Simulation summary

According to r2SCAN meta-GGA, the (111) surface of ZnGe2(NH3)2(CH3)2SeS3 [P1] has a surface energy of 0.16 J/m2.
At the r2SCAN meta-GGA level, TiFe2 [I4/mmm, #139] shows a volume of 13.2 Å³/atom. When TiFe2 (P63/mmc) is measured, the volume is 12.89 Å³/atom (diffraction).
At the r2SCAN+rVV10 level, In2AlAs3 [Cmc21] shows a magnetic moment of 0.00 μB/atom.
According to r2SCAN meta-GGA, the (001) surface of CsK2LiGe2Si2 [Pnma] has an ionization potential of 2.40 eV.
At the r2SCAN+rVV10 level, Bi2CoTe5 [I4/mmm, #139] shows a volume of 30.3 Å³/atom.
At the r2SCAN+U level, LiCuNi3O8 [R-3m, #166] shows a bulk modulus of 76 GPa.
At the r2SCAN+U+rVV10 level, FeTa3O6F6 [P21/c, #14] shows a bulk modulus of 31 GPa.
According to r2SCAN meta-GGA, NiCu7 [Fm-3m, #225] has a volume of 11.3 Å³/atom.
According to r2SCAN meta-GGA, CuScSiS4 [I-4, #82] has a calculated band gap of 1.85 eV.
According to r2SCAN+U, CuMgNiO4 [P-1] has a shear modulus of 65 GPa and a Young's modulus of 167 GPa.
At the vdW-DF-cx level, GeTcS3 [P21/c, #14] shows a density of 4.79 g/cm³ and an energy above competing phases of 66 meV/atom.
At the r2SCAN+rVV10 level, MgMn2Rh2P4 [P21/m, #11] shows a lead of parallel spins over the best other order of -128.4 meV per magnetic atom.